First-principles data

Calculations on a (010)-oriented surface of ordered Ge$_{0.5}$Si$_{0.5}$O$_2$ [Cmmm] (9.2 Å thin film) with DFT-PBE yield an ionization potential of 7.48 eV.

With DFT-PBE, we obtain for a (010)-oriented surface of In$_3$NPAs [Cm] (6.1 Å thin film) an ionization potential of 5.05 eV.

With PBEsol+D3(BJ), we obtain for the (010) surface of LiInSe2 [Pna21] (12.6 Å film) an ionization potential of 6.03 eV.

With HSE06@PBE, we obtain for a (11$\bar{2}$0)-oriented surface of NaBiSe$_2$ [R3m] (4.9 Å thin film) an ionization potential of 5.84 eV.

With DFT-PBEsol, we obtain for a (010)-oriented surface of ordered HgS$_{0.5}$Se$_{0.5}$ [Cm] (6.4 Å thin film) an ionization potential of 5.66 eV.

With SCAN, we obtain for a (001)-oriented surface of rock-salt PbSe [Fm$\bar{3}$m] (18.3 Å thin film) an ionization potential of 4.56 eV.

Calculations on a sheet of Bi2Sb2Se3Te3 [Cm] (1 layer) with PBE+D3(BJ) (remark: doubtful) yield an ionization potential of 5.57 eV.

With rVV10, we obtain for an isolated sheet of ordered GeS$_{0.5}$Se$_{0.5}$ [P2$_1$/m] (1-layer-thick film) an ionization potential of 4.92 eV. Measurements on GeS0.5Se0.5 (alloy, Pnma) find an ionisation energy of 5.6 eV (XPS).

With DFT-PBEsol, we obtain for a (11$\bar{2}$0)-oriented surface of rhombohedral BiAlO$_3$ [R3c] (5.4 Å thin film) an ionization potential of 5.17 eV.

Calculations on a sheet of BN [P-6m2] (3 layers) with rev-vdW-DF2 yield an ionization potential of 5.95 eV.

With WC, we obtain for a (010)-oriented surface of Ge$_2$BiSbTe$_5$ [Cm] (6.1 Å thin film) an ionization potential of 4.55 eV.

With DFT-PBE, we obtain for a (10$\bar{1}$0)-oriented surface of wurtzite ZnS [P6$_3$mc] (10.0 Å thin film) an ionization potential of 6.00 eV. As measured, ZnS (phase not stated) has an ionisation energy of 7.5 eV.

With DFT-PBEsol, we obtain for the (001) surface of LaAsO3 [P21/m] (18.2 Å film) an ionization potential of 5.09 eV.

Calculations on a (111)-oriented surface of Ca$_2$OsH$_6$ [Fm$\bar{3}$m] (12.4 Å thin film) with DFT-PBEsol yield an ionization potential of 3.90 eV.

Calculations on a (100)-oriented surface of Sr$_2$HfSnO$_6$ [I4/m] (5.7 Å thin film) with DFT-PBEsol yield an ionization potential of 5.44 eV.

With PBEsol+D3(BJ), we obtain for a (010)-oriented surface of Al$_2$CO [Ima2] (7.8 Å thin film) an ionization potential of 4.22 eV.

With DFT-PBEsol, we obtain for a (010) film of KO3Cl (about 11 Å thick, with S for the outermost O) an ionization potential of 6.30 eV.

With HSE06@PBE, we obtain for a (0001)-oriented surface of SnO$_2$ [P3$_2$21] (10.6 Å thin film) an ionization potential of 8.88 eV. Experimentally, SnO2 (P42/mnm) has an ionisation energy of 8.6 eV.

With HSE03, we obtain for a (10$\bar{1}$0)-oriented surface of B4 MgO (5.7 Å thin film) an ionization potential of 6.51 eV. Measurements on MgO (Fm-3m) find an ionisation energy of 6.7 eV (MIES).

With PBE+D3(BJ), we obtain for an isolated sheet of 1T-HfSe$_2$ (2-layer) an ionization potential of 5.44 eV.

With DFT (LDA), we obtain for a (010)-oriented surface of Nb$_2$O$_5$ [Pmmn] (12.8 Å thin film) an ionization potential of 6.02 eV. Experiment gives Nb2O5 (phase not stated) an ionisation energy of 7.79 eV.

With PBE+D3(BJ), we obtain for an isolated sheet of CdI2-type HfS$_2$ (1-layer-thick film) an ionization potential of 6.33 eV.

With PBE0@PBE, we obtain for the (100) surface of HfZrO4 [Pmmn] (3.6 Å film) an ionization potential of 7.65 eV.

With DFT (LDA), we obtain for a (0001)-oriented surface of alpha-Ga$_2$O$_3$ [R$\bar{3}$c] (6.7 Å thin film) an ionization potential of 7.56 eV.

Calculations on the (11-20) surface of InAl2N2P [P3m1] (6.9 Å film) with DFT (r2SCAN) yield an ionization potential of 5.14 eV.

With HSE06@PBE, we obtain for a (11$\bar{2}$0)-oriented surface of ordered Cd$_{0.5}$Zn$_{0.5}$Se$_{0.5}$Te$_{0.5}$ [P3m1] (4.3 Å thin film) an ionization potential of 6.30 eV.

Calculations on an isolated sheet of InI [Cmcm] (2-layer) with DFT-PBEsol yield an ionization potential of 4.79 eV.

With revPBE, we obtain for a (001)-oriented surface of ordered Ge$_{0.25}$Si$_{0.75}$ [P2/m] (H-capped slab of thickness 13.4 Å) an ionization potential of 4.41 eV.

With DFT-PBEsol, we obtain for the (100) surface of InAl2P2As [Imm2] (6.0 Å film) an ionization potential of 5.41 eV.

With PBE+D3(BJ), we obtain for a (110)-oriented surface of MgLiBi [F$\bar{4}$3m] (4.6 Å thin film) (remark: doubtful: the cells may differ in a second way, such as a distortion that only some of them made, so their differences needn't come from the stated change) an ionization potential of 4.20 eV.

With r2SCAN+rVV10, we obtain for an isolated sheet of MoSeTe [Cm] (3-layer) (remark: doubtful) an ionization potential of 4.39 eV.

Calculations on a (11$\bar{2}$0)-oriented surface of InGaAlAs$_3$ [P3m1] (10.3 Å thin film) with DFT (LDA) yield an ionization potential of 5.23 eV.